Computed values

NaBiTi2O6 (space group Imm2), on the lattice of NaBiHf2O6 by HSE → computed band gap 4.12 eV; vs experiment: unstrained Bi0.5Na0.5TiO3 (rhombohedral perovskite, R3c): band gap 3.07 eV (powder, UV-vis absorption)
SnTaSSe₃ (space group P3m1) by HSE06+D3(BJ) → computed band gap 0.00 eV